{"formula": "CeTiGe2", "sg": "Pbcm", "xc": "r2SCAN", "heat of formation [eV per atom]": -0.54}
{"formula": "NiIn3O6", "sg": "P-1", "xc": "r2SCAN+U", "heat of formation [eV per atom]": -1.63}
{"formula": "cubic AlN", "sg": "Fd-3", "xc": "r2SCAN", "compression modulus [GPa]": 109, "observed": "AlN (P63mc): bulk modulus = 201 GPa (ceramic, hot pressed, 1% porosity)"}
{"formula": "hexagonal Cu5FeGa4Rh2O13", "sg": "P-6m2", "xc": "r2SCAN+U", "remark": "the magnetic order is undecided", "total magnetic moment per atom [μB/atom]": 0.00}
{"formula": "orthorhombic Sc3RhB2", "sg": "Pmmm", "xc": "r2SCAN", "remark": "the magnetic order is undecided", "total magnetic moment per atom [μB/atom]": 0.06}
{"formula": "cubic Cs4AgAu3", "sg": "Im-3m", "xc": "r2SCAN", "heat of formation [eV per atom]": -0.24}
{"formula": "cubic Fe3Si", "sg": "Pm-3n", "xc": "r2SCAN", "shear modulus μ [GPa]": 103, "E-modulus [GPa]": 259, "observed": "Fe3Si (Fm-3m): shear modulus = 88 GPa (experimental value quoted from Rausch and Kayser), Young's modulus = 228 GPa (experimental value quoted from Rausch and Kayser)"}
{"formula": "rhombohedral CaPtH6", "sg": "R-3m", "xc": "HSE06", "calculated smallest direct band-gap energy E_g,dir [eV]": 4.45}
{"formula": "rhombohedral Zr2Co3Al", "sg": "R-3m", "case": "spin-unpolarized", "xc": "r2SCAN", "volumetric mass density [g/cm^3]": 7.54, "cohesive energy per atom [eV per atom]": 5.16, "DOS at the Fermi level [per eV per atom]": 0.804}
{"formula": "hexagonal CoZn", "sg": "P-6m2", "xc": "r2SCAN", "compression modulus [GPa]": 152}
{"formula": "Sr2Mg10Cd2Sn7", "sg": "I4mm", "xc": "r2SCAN", "heat of formation [eV per atom]": -0.33}
{"formula": "tetragonal CoNi2P", "sg": "P42/n", "xc": "r2SCAN+rVV10", "heat of formation [eV per atom]": -0.37}
{"formula": "rhombohedral AlF3", "xc": "r2SCAN", "mean atomic volume [Å³/atom]": 10.7, "observed": "volume = 10.90 Å³/atom (diffraction)"}
{"formula": "K2Na7Sb3", "sg": "I4/mmm", "case": "(103) surface", "xc": "r2SCAN", "E_vac − E_VBM [eV]": 2.26}
{"formula": "clinopyroxene ZnSiO3", "sg": "C2/c", "xc": "r2SCAN", "heat of formation [eV per atom]": -2.46, "observed": "formation enthalpy = -1262 kJ/mol, or -2.616 eV/atom (monoclinic, 298 K)"}
{"formula": "Co2ZrSi Heusler alloy", "xc": "r2SCAN", "calculated energy band gap [eV]": 0.00}